First-principles data

| Crystal | Space group | measured | Theory | Shear modulus [GPa] | Young's modulus [GPa] | Poisson ratio | Density [g/cm³] | Hydrostatic bulk modulus [GPa] | Universal anisotropy index |
|---|---|---|---|---|---|---|---|---|---|
| TiMg2O4 | Pbam, orthorhombic | TiMg2O4 (Fd-3m): density 3.52 g/cm³ (293 K); TiMg2O4 (cubic inverse spinel, Fd-3m): bulk modulus 148 GPa (powder, 300 K, high-pressure XRD) | DFT-r2SCAN | 104 | 257 | 0.23 | 3.74 | 159 | 0.53 |
| Sn3Ru2Ti3 | P-62m, hexagonal | - | DFT-r2SCAN | 66.6 | 173 | 0.30 | 8.22 | 142 | 0.11 |